Simulation summary

* Dy2FeC4 (Ibam): r²SCAN shear modulus of elasticity 70 GPa, Young's modulus E 184 GPa
* ScAl7N8 (Cm): r2SCAN+rVV10 calculated density 3.32 g/cm3, decomposition energy (negative if stable) 88 meV per atom, cohesion energy 5.96 eV per atom
* Ba8Sr2Au3WO16 (P-4m2): HSE06 calculated band gap 1.41 eV
* NaCl-type SrO: r²SCAN calculated density 5.01 g/cm3, decomposition energy (negative if stable) -831 meV per atom, cohesion energy 5.28 eV per atom [expt.: density = 4.99 g/cm³ (rock salt, 300 K, X-ray density), cohesive energy = 1002 kJ/mol (heats of formation)]
* YHfN2(10-17) surface (R-3m): r²SCAN work function 2.59 eV
* PbSb2O6-type SrSb2O6 (P-31m): HSE06 average volume per atom 14.5 Å^3/atom [expt.: volume = 14.35 Å³/atom (294 K, diffraction)]
* Sr2PdGa (Amm2): r2SCAN+rVV10 heat of formation -0.55 eV per atom
* Zn3Se2S (Cc): HSE06 heat of formation -0.90 eV per atom
* rock-salt TiN (Fm-3m), (100) surface: r²SCAN (remark: on (100), next to N and Ti) H2 dissociation barrier relative to the adsorbed molecule at the r2SCAN level 0.90 eV, ΔE‡_diss from H2(g) (r²SCAN) 0.81 eV, r²SCAN co-adsorption energy of adjacent H2 fragments 0.74 eV, E_TS for H2 dissociation in r2SCAN 0.81 eV
* rock-salt SnTe (Fm-3m): r2SCAN+rVV10 (remark: without spin-orbit coupling) calculated band gap 0.00 eV [expt.: band gap = 0.2 eV]
* Ca2H3Br (P-3m1): GLLB-SC calculated offset of the lowest direct bandgap above the fundamental bandgap with the GLLB-SC functional 0.31 eV
* K2ZnI4 (P21/m): r2SCAN+rVV10 magnetic moment per atom 0.00 μ_B/atom
* MgGaAl (I41/amd): r²SCAN calculated band gap 0.00 eV
* Mg8Hg3RhS12 (P1): r²SCAN magnetic moment per atom 0.00 μ_B/atom
* Fe3Ni13 (P4/mmm): r²SCAN shear modulus of elasticity 105 GPa, Young's modulus E 271 GPa
* Zr2Cu2Ga3 (I4/mmm): r²SCAN shear modulus of elasticity 32 GPa, Young's modulus E 89 GPa